Computed values

| Formula | Symmetry | System | Theory | Calculated E_g (direct) [eV] | lab value |
|---|---|---|---|---|---|
| paraelectric NbLiO3 | - | +0.5% biaxial strain in the (0001) plane | HSE06@PBE | 4.507 | unstrained NbLiO3 (R3c): smallest direct gap = 3.8 eV (single crystal, optical absorption) |
| AlGaIn6N8 | P3m1, #156 | - | LDA | 0.451 | - |
| Ba2In2O5 | Ima2 | - | rSCAN | 1.357 | optical gap = 2.94 eV (at an unstated temperature, by diffuse reflectance spectroscopy, on a polycrystal) |
| SnGeO4 | P321, #150 | at 1 GPa | PBE0@PBE | 4.709 | - |
| TaNa2SbO6 | Fm-3m, #225 | at 12 GPa | HSEsol | 5.495 | - |
| Sr2BN2Br | R-3m, #166 | -3% biaxial strain in the (0001) plane | GW (G0W0@PBEsol) | 4.670 | - |
| YKS2 | R-3m, #166 | +1.5% biaxial strain in the (0001) plane | HSE06@PBE | 4.195 | - |
| cubic SrTiO3 | Pm-3m | - | HSE | 3.623 | smallest direct gap = 3.75 eV (cubic perovskite, Γ-Γ) |
| NbLiCl6 | R-3, #148 | -2.4% uniaxial strain along [0001] | HSE | 3.100 | - |
| CdCsClI2 | Pmmm, #47 | - | GGA-PBEsol | 1.646 | - |
| PbTe | P6_3/mmc, #194 | - | PBEsol0 | 1.940 | PbTe (rocksalt, Fm-3m): smallest direct gap = 0.32 eV (300 K, direct) |
| Sc3AlN4 | C2/m | - | GGA-PBEsol | 1.300 | - |